Computed values

Crystal	Space group	System	measured	Functional	Remark	Result
Al4TeSeS2	-	sheet	-	LAK	-	harmonic mean of the directional hole effective masses 0.254 m_e
Ti2SiGe	P-6m2	(11-20) biaxial strain, ε∥ = +2%, ε⊥ = 0	-	PBEsol	doubtful	density of states within about 0.2 eV of the Fermi energy 0.528 states/eV per atom
SrZrO3 (strontium zirconate)	Cmcm	(001) plane strained biaxially by -2.25%	-	PBEsol	-	E_strain 12.41 meV atom⁻¹; average of the two in-plane principal stresses (tension taken as positive) -6.160 GPa
SnHfO2S	P4/mmm	-	-	PBEsol	-	atomic volume 17 Å³/atom
Ga2AlN3	P3m1	P3m1 order with 33% unlike pairs	Ga2AlN3 (alloy, P63mc): band gap = 4.09 eV (film, photoluminescence peak)	HSEsol	-	computed band gap 3.7 eV
NbCu	R-3m	-	-	r2SCAN+rVV10	-	density of states within about 0.2 eV of the Fermi energy 0.855 states/eV per atom
Mn2ReCSn	P4/mmm	-0.5% biaxial strain in the (001) plane	-	SCAN	-	density of states within about 0.2 eV of the Fermi energy 0.552 states/eV per atom; spin polarization around the Fermi energy -69.69 %; maximum spin magnetic moment on a single atom 2.798 Bohr magnetons
Ba2Sn2Se3Te3	P-6m2	-	-	PBE	-	atomic volume 33 Å³/atom
WGeSi	Cmcm	(010) plane strained biaxially by +2%	-	WC	-	computed band gap 0.0 eV
InAlNSb	P3m1	-	-	HSE06	-	computed band gap 0.0 eV
TaNb6N7	R-3	pressure: 3 GPa	-	r2SCAN	-	unit cell dimension a 8.298 Å; c lattice constant 7.512 Å; density 9.301 g/cm3; mean nearest-neighbour distance 2.137 Å; shortest Ta nearest-neighbour distance 2.113 Å; first-shell Ta bond distance (max.) 2.113 Å
In2AsSb	P-4m2	-	-	LDA	-	G_Hill 22.90 GPa; VRH Young's modulus 59.91 GPa; C11 86.09 GPa; C12 28.72 GPa; C13 41.76 GPa; C33 72.00 GPa
LaBiRu2O6	R32	-	-	PBEsol	-	E_f -1.6 eV atom⁻¹
2H-copper aluminum oxide	P6_3/mmc	-	a = 2.863, c = 11.314 Å (delafossite, 2H); CuAlO2 (delafossite, R-3m): density = 5.06 g/cm³	PBEsol	-	unit cell dimension a 2.851 Å; c lattice constant 11.29 Å; density 5.124 g/cm3; mean nearest-neighbour distance 1.869 Å; shortest Al nearest-neighbour distance 1.908 Å; first-shell Al bond distance (max.) 1.908 Å
Al4N3P	P-6m2	-	-	LDA	doubtful: it relaxed to a cell whose proportions differ from the given one's by over 8%	atomic volume 17 Å³/atom
KS (dipotassium disulfide)	P-62m	-	-	AM05	-	harmonic mean of the directional hole effective masses 1.800 m_e
BaMg2As2	P-3m1	on the lattice of BaMg2P2	-	PBE	-	computed band gap 1.0 eV
Li6SiMoO8	Pm	+3% biaxial strain in the (001) plane	-	PBE	-	E_strain 6.417 meV atom⁻¹; average of the two in-plane principal stresses (tension taken as positive) 3.357 GPa
YLuO3	P3m1	(0001) biaxial strain, ε∥ = +3.6%, ε⊥ = 0	-	PET-OMAD-S (machine-learned potential)	-	E_strain 44.21 meV atom⁻¹; average of the two in-plane principal stresses (tension taken as positive) 10.08 GPa
PbBr2 (lead bromide)	P4_2/mnm	(001) plane strained biaxially by +0.5%	-	PBEsol	-	me* 0.30 m_e
1T-hafnium disulfide	P-3m1	-	bulk modulus = 31.9 GPa	LDA	-	bulk modulus B 45 GPa
GeSe (germanium selenide)	-	isolated sheet, uniaxial ε = +4.8% along the shortest lattice translation	-	HSEsol	doubtful: the k-points may have missed a band edge, or a crossing of bands	ionization potential 4.7 eV
rutile SnO2	P42/mnm	+1.5% biaxial strain in the (001) plane	unstrained SnO2 (P42/mnm): electron mass = 0.3 m_e (density-of-states)	PBEsol	-	me* 0.16 m_e
ZrPtSi	F-43m	-	-	PET-MAD-S 1.6 (machine-learned potential)	-	E_f -1.1 eV atom⁻¹
Al2NP	R3m	-	-	PBE+D3	without LO-TO splitting	ω_max(Γ) 640 cm^-1
NaLiTaO2	Cm	-	-	PBE	-	density of states within about 0.4 eV of the Fermi energy 0.277 states/eV per atom
Li4OS	P-43m	-	-	PBE	-	lowest ω_opt(Γ) (< 0 if imaginary) 63.11 cm^-1
SnGe	P-3m1	-	-	PBEsol	-	density of states within about 0.2 eV of the Fermi energy 0.046 states/eV per atom
AgCd2GaS4	Pmn21	-	a = 8.139, b = 6.939, c = 6.601 Å (on the paper's own axes), density = 4.7557 g/cm³ (orthorhombic, X-ray density)	PBEsol	-	unit cell dimension a 8.066 Å; b-axis lattice constant 6.888 Å; c lattice constant 6.580 Å; density 4.822 g/cm3; mean nearest-neighbour distance 2.368 Å
TiN (titanium nitride)	-	+1% axial strain in the [001] direction	-	PBE	-	DOS at the Fermi level 0.415 states/eV per atom; average Fermi velocity 7.220 10⁵ m/s
TiTaAl2	P4/mmm	-	-	PBE	-	atomic volume 16 Å³/atom
MnS2 (manganese disulfide)	Pa-3	-	-	r2SCAN	-	atomic volume 14 Å³/atom